ordered Al₀.₂₅Ga₀.₇₅Sb (P3m1), 6 GPa by GGA-PBE -> lattice constant a 4.236 Å, lattice constant c 13.96 Å, density 5.536 g/cm³, mean distance to the nearest neighbour 2.600 Å, shortest distance from Ga to its first shell of neighbours 2.598 Å, longest distance from Ga to its first shell of neighbours 2.607 Å
Hf₂NiGa₈ (P4/mmm) by GGA-PBE -> lattice constant a 4.146 Å, lattice constant c 10.72 Å
Li6Hf2O7 (C2/c), -2.4% uniaxial strain along [100] by GGA-PBE -> lattice constant a 10.18 Å, lattice constant b 6.021 Å, lattice constant c 10.22 Å, density 5.501 g/cm³, mean distance to the nearest neighbour 1.994 Å, shortest distance from Hf to its first shell of neighbours 2.030 Å [experiment: Li6Hf2O7 (C2/c): a = 10.416, b = 5.968, c = 10.159 Å (powder X-ray diffraction, on the paper's own axes)]
Co2Cr2Nb2O9 (Cc) by PBE+U -> lattice constant a 9.149 Å, lattice constant b 5.275 Å, lattice constant c 14.50 Å, β of the conventional cell 91.90 °